Simulation summary

compound & space group & system & method & remark & result & measured \\
\hline
Mg2PbSe2Te & Cmc21 & - & HSE06 & - & volume per atom 32 A^3/atom & - \\
Ga4AlAsP4 & Imm2 & - & r2SCAN & - & density 4.036 g/cm^3; mean NN distance 2.374 Å; a-axis lattice constant 3.889 Å; cell parameter along the b axis 3.889 Å; c-axis lattice parameter 27.46 Å; mean bond length between the P site and its 4 nearest neighbours 2.369 Å & - \\
BeZn3S4 & P-43m & - & HSE06 & - & a-axis lattice constant 5.280 Å; density 3.762 g/cm^3; mean NN distance 2.216 Å & - \\
2H-BaNiO3 & P63/mmc & - & HSE06 & - & volume per atom 13 A^3/atom & volume 13.20 Å³/atom (diffraction) \\
MgCd2SSe2 & Cm & - & r2SCAN & - & me* 0.17 m₀ & - \\
C4H8N12O6 & P2_1/c & - & MACE-MPA-0+D3(BJ) (machine-learned potential) & doubtful: it relaxed to a cell whose proportions differ from the given one's by over 8% & heat of formation -0.3 eV/atom & - \\
SrMoPO2 & P4/mmm & at 12 GPa & PBEsol & - & volume per atom 14 A^3/atom & - \\
PdCu2Al3 & P4/mmm & +0.8% biaxial strain in the (001) plane & r2SCAN & - & volume per atom 13 A^3/atom & - \\
C26H18N4Ni & Cmc21 & - & rVV10 & - & calculated minimum direct band gap 1.304 eV & - \\
Pb2SiO4 & Pnma & at 5 GPa & DD-RSH-CAM & - & calculated Eg 4.8 eV & - \\
Li5MnPt6 & Immm & on the lattice of Mg5MnPt6 & PBEsol & - & magnetic moment 0.3 μ_B/atom & - \\
V3Re4Si & Pmmm & - & PBEsol & - & volume per atom 13 A^3/atom & - \\
Ga2BN3 & Imm2 & at 5 GPa & r2SCAN & - & longest N–X distance (X = first-shell neighbor) 1.929 Å; dilatation ΔV/V -2.020 % & - \\
CsLiWO4 & I-4 & - & HSE06 & - & calculated minimum direct band gap 6.285 eV & - \\
Sr2OPo & P4/nmm & - & PBEsol & - & single-crystal elastic constant C13 14.44 GPa; single-crystal elastic constant C33 84.01 GPa; single-crystal elastic constant C44 13.93 GPa; Poisson's ratio (Hill) 0.301 & - \\
HfMoN2 & P-6m2 & - & PET-MAD-S 1.6 (machine-learned potential) & - & volume per atom 11 A^3/atom & - \\
MnC18N5H16O4 & P-1 & +3% uniaxial strain along [001] & r²SCAN+SOC & - & largest single-site spin moment (m_max) 3.647 μB; maximum on-site orbital magnetic moment (absolute value) 0.016 μB & - \\
Zr2RuGe2 & P4/mbm & - & r²SCAN+SOC & - & average DOS within approximately ±0.2 eV of the Fermi level 0.307 states/eV per atom & - \\
TaW3 & Immm & -1.5% biaxial strain in the (100) plane & PET-OMAD-S (machine-learned potential) & - & volume per atom 16 A^3/atom & - \\
Fe2PdNi5 & Pbam & +0.5% biaxial strain in the (001) plane & EAM (force field) & - & strain-induced change in total energy 0.228 meV per atom; half-trace of the in-plane stress tensor (compression negative) 0.606 GPa & - \\
Mo2Cr2C3 & C2/m & - & OFR2 & - & average DOS within approximately ±0.2 eV of the Fermi level 0.689 states/eV per atom & - \\
SrCa2In2As4 & P1 & P1 order & B3PW91 & - & calculated Eg 1.2 eV & - \\
K3In2Br5 & I4/mmm & -1.2% biaxial strain in the (100) plane & PBEsol & - & calculated Eg 1.4 eV & - \\
BiIn2ScTe6 & Cm & - & r²SCAN+D3(BJ) & - & volume per atom 32 A^3/atom & - \\